Simulation summary

Within r²SCAN+rVV10, half-Heusler NiMgSb is found to have an average volume per atom of 18.1 A^3/atom.

Ta2Hf4K2N9 [C2/m] was studied in r²SCAN+rVV10, where its average volume per atom equals 14.2 A^3/atom.

ZrHf3C4 [Pm-3m] was studied in DFT (PBEsol), where its average volume per atom equals 12.3 A^3/atom.

WSr3N4 [Pmn21] was studied in r²SCANh, where its average volume per atom equals 19.3 A^3/atom.

Within r2SCAN meta-GGA, Zr2CsN3 [P63/mmc] is found to have an average volume per atom of 15.6 A^3/atom.

Within r2SCAN meta-GGA, CoFe2Ba [Cmcm] is found to have an average volume per atom of 23.3 A^3/atom.

CuSiO3 [P63/m] was studied in r²SCAN+U+rVV10, where its average volume per atom equals 13.1 A^3/atom. In experiments on CuSiO3 (R-3), the volume is 15.50 Å³/atom (diffraction).

Within r²SCAN+rVV10, Ni2MnBa2 [P-3m1] is found to have an average volume per atom of 28.8 A^3/atom.

Within r²SCAN+rVV10, NaNO3 (sodium nitrate) [R-3] is found to have an average volume per atom of 12.3 A^3/atom. In experiments on NaNO3 (R-3c), the volume is 12.69 Å³/atom (diffraction).

MgSi8As10 [C2/m] was studied in r²SCAN+rVV10, where its average volume per atom equals 21.6 A^3/atom.

Si39C41 [P-42m] was studied in r2SCAN meta-GGA, where its average volume per atom equals 10.2 A^3/atom.

Within r²SCAN+rVV10, Sn3Y2Te6 [C2/m] is found to have an average volume per atom of 33.9 A^3/atom.

Ti21Mo7N30 [P-31m] was studied in r2SCAN meta-GGA, where its average volume per atom equals 9.8 A^3/atom.

Ti4KGeO2Te2 [P4mm] was studied in r2SCAN meta-GGA, where its average volume per atom equals 20.2 A^3/atom.

Within r2SCAN meta-GGA, Ir3CsO6 [P63/mmc] (spin-unpolarized) is found to have an average volume per atom of 17.2 A^3/atom.

Within r2SCAN meta-GGA, CdLa2As4 [P21] is found to have an average volume per atom of 25.9 A^3/atom.

Within r²SCAN+U, Cu3HfTa3O11 [R-3c] is found to have an average volume per atom of 11.9 A^3/atom.

Within rev-vdW-DF2, PdGaGeIr2SiTe3 [P21/c] is found to have an average volume per atom of 20.4 A^3/atom.

Within r2SCAN meta-GGA, GdGe39SbTe8Se31 [P1] is found to have an average volume per atom of 26.0 A^3/atom.

Within r2SCAN meta-GGA, Zr2Sc6KN9 [P-3m1] is found to have an average volume per atom of 12.3 A^3/atom.

Be2Ta3Si [Fd-3m] was studied in r2SCAN meta-GGA, where its average volume per atom equals 13.7 A^3/atom.

Within r2SCAN meta-GGA, ZnSc [Pm-3m] is found to have an average volume per atom of 18.5 A^3/atom.

Within r2SCAN meta-GGA, Ba2Si2Te [I-42d] is found to have an average volume per atom of 39.9 A^3/atom.

Mg8Bi2Te5 [P3m1] was studied in r²SCAN+rVV10, where its average volume per atom equals 32.9 A^3/atom.

CoTi47Ge48 [Pm] was studied in r2SCAN meta-GGA, where its average volume per atom equals 15.9 A^3/atom.

Within HSE06+D3, Zn2GaS3I [Pnma] is found to have an average volume per atom of 22.7 A^3/atom.

Within DFT (PBEsol), InPd8B [P-3m1] is found to have an average volume per atom of 14.4 A^3/atom.

SnFe6K6Si17O48 [P1] was studied in r²SCAN+U, where its average volume per atom equals 14.8 A^3/atom.

Al8Re3Sc [P6/mmm] was studied in r2SCAN meta-GGA, where its average volume per atom equals 15.2 A^3/atom.

Within r²SCAN+rVV10, Mg3Cd3Zn2S8 [R3m] is found to have an average volume per atom of 22.6 A^3/atom.

Within r2SCAN meta-GGA, FeSi2 (iron disilicide) [P4/mmm] is found to have an average volume per atom of 12.2 A^3/atom. As measured, it has a volume of 12.47 Å³/atom (diffraction).

Within r2SCAN meta-GGA, Re2BaP2 [I4/mmm] is found to have an average volume per atom of 20.5 A^3/atom.